DFT results

Compound	Symmetry	Case	Theory	Remark	Atomic volume [Å3/atom]	expt.
CSi₉	#160	-	DFT-r2SCAN	-	18.2	-
Ba₃Mg₂	#164	-	AM05	-	47.2	-
B19 VPt	#51	-	DFT-HSE06	-	13.8	VPt (P4/mmm): volume = 14.08 Å³/atom (diffraction)
Hf2RhCu	P4/mmm	-	r²SCAN+SOC	-	16.9	-
V₄SiC₂S	#187	-	DFT-HSE06	-	10.9	-
MnPt₂	#71	-	MACE-MPA-0 (machine-learned potential)	not the ground state	15.1	-
ordered GaSe₀.₂₅S₀.₇₅	#8	-	r²SCAN+D3(BJ)	-	22.4	-
BaMg₂O₃	#71	ε_biax = -2.25% in the (010) plane	MACE-MPA-0 (machine-learned potential)	-	13.3	-
La₂Ir₂Ni	#71	-	DFT-PBEsol	-	20.3	-
InAl₂As₃	#44	-	DFT-PBEsol	-	24.5	-
4H-Ag	-	uniaxially strained by +2.4% along [11-20]	MACE-MPA-0 (machine-learned potential)	-	18.1	unstrained Ag (P63/mmc): volume = 18.04 Å³/atom (diffraction)
RbK₂ScCl₆	#148	uniaxially strained by +1.5% along [11-20]	r²SCAN+D3(BJ)	-	31.3	-
SrAuP	#187	-	HISS	-	23.0	-
MgCdHgSe₃	#44	-	DFT-PBEsol	-	27.7	-
ordered In₀.₂₅Al₀.₇₅Sb	#121	ε_biax = +2% in the (100) plane	PET-OMAD-S (machine-learned potential)	-	30.9	-
Cd₂HgIn₃Sb₃S₃	#8	-	DFT-PBEsol	-	29.9	-
ordered BaSe₀.₂₅Te₀.₇₅	#65	-	SevenNet-0 (machine-learned potential)	-	41.4	-
RhPdZnAl	#99	at p = 12 GPa	N12	-	12.8	-
AgCd2InSe2S2	Fmm2	-	rMS-RPBEl	-	27.4	-
Co2Ni2GeSi	P4mm	-	MACE-MPA-0 (machine-learned potential)	-	11.7	-
RuSi	#14	-	PET-OMAD-S (machine-learned potential)	-	12.7	-
Cu3Al	R-3m	-	DFT-HSE06	-	12.8	-
CaCu₄As₂	#166	-	DFT-r2SCAN	-	15.9	-
ordered Ge₀.₆Si₀.₄	#166	-	DFT-r2SCAN	-	21.6	-
Ba₂YAg₅S₆	#12	ε_biax = +1% in the (010) plane	PET-MAD-S 1.6 (machine-learned potential)	-	23.6	-
NbRuIrCo	#47	-	DFT-HSE06	-	13.5	-
RbInAsH	P3m1	-	optPBE-vdW	-	27.2	-
CrAlH₆	#148	-	DFT-r2SCAN	-	8.4	-
cubic perovskite BaOsO₃	-	at p = 8 GPa	DFT-PBEsol	-	12.3	-
KSePS	#9	-	vdW-DF3-opt2	-	27.3	-
Zr2Al3Ge	Pmm2	-	N12	-	17.9	-
AgHgSc2Au4Si4	Imm2	-	rMS-RPBEl	-	17.8	-